Calculated properties

Calculations on tetragonal O₅Pt₂Y₂ in No. 84 with PET-OMat-S (machine-learned potential) yield a V/N of 12.9 A^3/atom.
With GGA-PBEsol, we obtain for tetragonal Co₂Hf₂Pt in No. 127 a V/N of 15.0 A^3/atom.
With r²SCAN+SOC, we obtain for 1T-PdTe₂ (ε_biax = +1.5% in the (101̄0) plane) a V/N of 25.8 A^3/atom. When unstrained PdTe2 (P-3m1) is measured, the volume is 23.90 Å³/atom (113 K, diffraction).
With GGA-PBEsol, we obtain for monoclinic Au₂Ba₂Zn in No. 12 (ε_biax = +1.6% in the (001) plane) a V/N of 29.1 A^3/atom.
Calculations on tetragonal Hf₄O₄S₃Te in No. 107 (I4mm-ordered, unlike-pair fraction 57%) with SevenNet-0+D3(BJ) (machine-learned potential) yield a V/N of 15.8 A^3/atom.
With r²SCAN, we obtain for cubic Ni₄SnU in No. 216 (remark: doubtful) a V/N of 14.3 A^3/atom.
With SevenNet-0 (machine-learned potential), we obtain for monoclinic Al₄GeRu₆Si in No. 12 a V/N of 13.4 A^3/atom.
With HSE, we obtain for trigonal ordered Sr₀.₅Ca₀.₅O in No. 164 (P3̄m1-ordered, unlike-pair fraction 12%) a V/N of 15.3 A^3/atom.
With HSE, we obtain for Zr2CdN in Cmcm a V/N of 16.9 A^3/atom.
With HSE, we obtain for ZnGaAsS in R3m (-0.8% biaxial strain in the (0001) plane) a V/N of 21.3 A^3/atom.
Calculations on orthorhombic ordered AlP₀.₆₂₅As₀.₃₇₅ in No. 38 (Amm2-ordered, unlike-pair fraction 38%) with SOGGA11 yield a V/N of 21.2 A^3/atom.
With GGA-PBEsol, we obtain for rhombohedral Al₃In₂N₃P₂ in No. 160 ([0001] axis strained uniaxially by -3%) a V/N of 15.7 A^3/atom.
With GGA-PBEsol, we obtain for orthorhombic CdNZr₃ in No. 63 a V/N of 17.8 A^3/atom.
With HSE, we obtain for ZrNbNi12Sb2 in I4/mmm a V/N of 12.4 A^3/atom.
With SevenNet-l3i5 (machine-learned potential), we obtain for monoclinic C₂Cr₃Mo₂ in No. 12 ([100] axis strained uniaxially by +2.4%) a V/N of 10.6 A^3/atom.
Calculations on monoclinic Ag₂Se₃Si in No. 9 (at 1.5 GPa) with r²SCAN yield a V/N of 22.8 A^3/atom.
Calculations on rhombohedral Pd₃Rh₂ in No. 166 ([11̄00] axis strained uniaxially by +0.8%) with PET-OMat-S (machine-learned potential) yield a V/N of 14.8 A^3/atom.
With SevenNet-0 (machine-learned potential), we obtain for tetragonal AgAuGa₂Sm in No. 129 a V/N of 20.7 A^3/atom.
Calculations on Al4ZrGeS10 in Amm2 (+1% biaxial strain in the (100) plane) with PET-OMAD-S (machine-learned potential) yield a V/N of 20.7 A^3/atom.
Calculations on tetragonal InSc₂Ti in No. 123 with r²SCAN yield a V/N of 21.6 A^3/atom.
Calculations on monoclinic CoCu₃Ni₄ in No. 10 (ε_biax = +1% in the (001) plane) with GGA-PBEsol yield a V/N of 10.9 A^3/atom.
With DFT-LDA, we obtain for α-PbO2 in Pbcn (-0.8% uniaxial strain along [100]) (remark: doubtful: it relaxed to a cell whose proportions differ from the given one's by over 8%) a V/N of 13.0 A^3/atom. When unstrained PbO2 (Pbcn) is measured, the volume is 13.49 Å³/atom (diffraction).
Calculations on rhombohedral BaCaClP in No. 160 with PET-MAD-S 1.6 (machine-learned potential) yield a V/N of 30.4 A^3/atom.
With DFT-LDA, we obtain for tetragonal AlCu₅Zn₂ in No. 139 a V/N of 11.8 A^3/atom.
With SevenNet-l3i5 (machine-learned potential), we obtain for cubic Cu₂MoO₄ in No. 227 a V/N of 11.7 A^3/atom.
With r²SCAN0+SOC, we obtain for orthorhombic Cd₄HgMgSe₄Te₂ in No. 25 (at 1.5 GPa) a V/N of 29.3 A^3/atom.
Calculations on trigonal Au₂LiP₂Sm in No. 164 with PET-OMat-S (machine-learned potential) yield a V/N of 19.0 A^3/atom.
With GGA-PBEsol, we obtain for tetragonal As₂La₂MnS₂Zn in No. 115 a V/N of 22.0 A^3/atom.
With r²SCAN, we obtain for monoclinic Al₂In₄NP₅ in No. 6 a V/N of 22.0 A^3/atom.
With HSE, we obtain for Ga3Al4P6As in R3m a V/N of 20.7 A^3/atom.
With BEEF-vdW, we obtain for Li4IrO4 in I4/m (remark: not the ground state) a V/N of 10.8 A^3/atom.
With GGA-PBEsol, we obtain for trigonal BrCl₂K₃ in No. 164 a V/N of 32.0 A^3/atom.